Computed values

Compound & Symmetry & Case & observed & Theory & Remark & Result \\
\hline
Li2ScInO4(100) slab & I-4m2 & 8.5 Å thick layer & - & SevenNet-0 (machine-learned potential) & - & surface energy 0.7 J m⁻² \\
AlIn3P2As2 & Fmm2 & - & - & PBE+D4 & - & theoretical Eg 0.6 eV \\
tungsten disulfide & P63/mmc & neutral W vacancy defect (Vac_{W}), 24-atom supercell & - & HSE & - & theoretical HOMO-LUMO energy gap ΔEHL 0.107 eV \\
VWSi4 & Cmmm & - & - & GGA-PBEsol & - & mean density of states in a window of roughly ±0.2 eV centred on EF 0.325 states/eV per atom \\
ordered Ga0.75Al0.25P0.5As0.5 & Cm & - & - & HSE06@PBE & - & theoretical minimum direct band gap 1.907 eV \\
ordered AlAs0.25P0.75 & P-43m & - & - & LDA & - & harmonic mean of the directional hole effective masses 0.303 m0 \\
cobalt monoboride & - & film with its surfaces parallel to the (100) planes, ~8 Å thick, outermost Co replaced by Mn & - & GGA-PBE & - & magnetic moment per atom 0.5 μB/atom \\
ThRu2B2 & Fddd & - & - & r²SCAN & - & theoretical Eg 0.0 eV \\
ordered K0.5Rb0.5CuCl1.5Br1.5 & Cm & - & - & GGA-PBEsol & - & average distance between Rb and its 11 nearest neighbours 3.547 Å; average distance between K and its 11 nearest neighbours 3.530 Å \\
Sc5AlN6 & P31m & - & - & GGA-PBEsol & - & mean atomic volume 13 A^3/atom \\
Al2NP(11-20) slab & P3m1 & 5.2 Å thick layer & - & PW91 & doubtful: it includes the strain energy of another functional's geometry & surface energy 0.8 J m⁻² \\
ordered PbS0.8Te0.2(11-20) slab & R-3m & 8.6 Å thick layer & - & GGA-PBE & - & IP 4.7 eV \\
MgSb2(010) slab & P21/m & 8.1 Å thick layer & - & GGA-PBEsol & - & ⟨dNN⟩ 2.844 Å; separation of the film's two opposite outermost atomic planes 6.441 Å; smallest interatomic separation 2.832 Å \\
B6N3AsP2(10-10) slab & P31m & 4.3 Å thick layer & - & LDA & - & work function Φ 5.4 eV \\
D0a NbNi3 & - & Ta atom occupying a Nb lattice site (Ta_{Nb}), 1 in every 8 substituted & - & GGA-PBEsol & - & mean density of states in a window of roughly ±0.4 eV centred on EF 0.654 states/eV per atom \\
PtAg3Cu4 & R3m & - & - & r²SCAN & doubtful: it includes the strain energy of another functional's geometry & E_f 0.0 eV/atom \\
Al6P5Sb & Pmm2 & - & - & PET-MAD-S 1.6 (machine-learned potential) & - & mean atomic volume 22 A^3/atom \\
PdSn & Pnma & (010) surface, 6.0 Å film & - & LDA & - & mean density of states in a window of roughly ±0.2 eV centred on EF 0.553 states/eV per atom \\
SnSb2Te4 & - & ultrathin sheet & - & TPSS & - & electron affinity χ 4.3 eV \\
SnGe2Te3(010) slab & Cm & 4.3 Å thick layer & - & GGA-PBE & - & IP 4.6 eV \\
PtCu & C2/m & (100) surface, 6.6 Å film & - & LDA & - & mean density of states in a window of roughly ±0.2 eV centred on EF 0.884 states/eV per atom \\
Bi2Te2Se & - & sheet & - & HSE & - & theoretical Eg 1.5 eV \\
Ti5NbN6(100) slab & C2/m & 9.0 Å thick layer & - & PET-MAD-S 1.6 (machine-learned potential) & - & surface energy 2.9 J m⁻² \\
Ta2NbTe6 & Cm & - & - & PET-OMAD-S (machine-learned potential) & - & mean atomic volume 25 A^3/atom \\
Pb2SO5 & C2/m & In substituting for Pb (5-fold site), 25% In & - & HSE06@PBE & - & theoretical widest gap in the density of states around EF 1.217 eV; theoretical HOMO-LUMO energy gap ΔEHL 1.177 eV; net spin magnetic moment per cell 1 μB; largest on-site spin moment 0.285 μB \\
niobium monocarbide(110) slab & F-43m & 10.2 Å thick layer & bulk NbC (Fm-3m): band gap 0 eV (a metal, no gap) & GGA-PBE & - & theoretical Eg 0.0 eV \\
ordered Cd0.5Mg0.5S & P3m1 & Mn atom occupying a Cd lattice site (Mn_{Cd}), 1 in every 9 substituted & - & HSEsol & - & theoretical widest gap in the density of states around EF 2.780 eV; theoretical HOMO-LUMO energy gap ΔEHL 2.780 eV; net spin magnetic moment per cell 5 μB; largest on-site spin moment 4.436 μB \\
rock-salt zirconium nitride(001) slab & Fm-3m & 6.8 Å thick layer & ZrN (Fm-3m): work function 3.9 eV & GGA-PBE & - & work function Φ 2.3 eV \\
SbSe3(100) slab & P4/mmm & 5.8 Å thick layer & - & r²SCAN & doubtful: it includes the strain energy of another functional's geometry & surface energy 0.0 J m⁻² \\
ordered Mg0.5Hg0.5Se(11-20) slab & P3m1 & 6.4 Å thick layer & - & LDA & - & surface energy 0.4 J m⁻² \\
β-zirconium monosilicide(010) slab & - & 19.9 Å thick layer & - & WC & - & work function Φ 3.3 eV \\
beta-gallium telluride & - & ultrathin sheet, 1-layer & - & PBE+D3(BJ) & - & cleaving energy 0.3 J m⁻² \\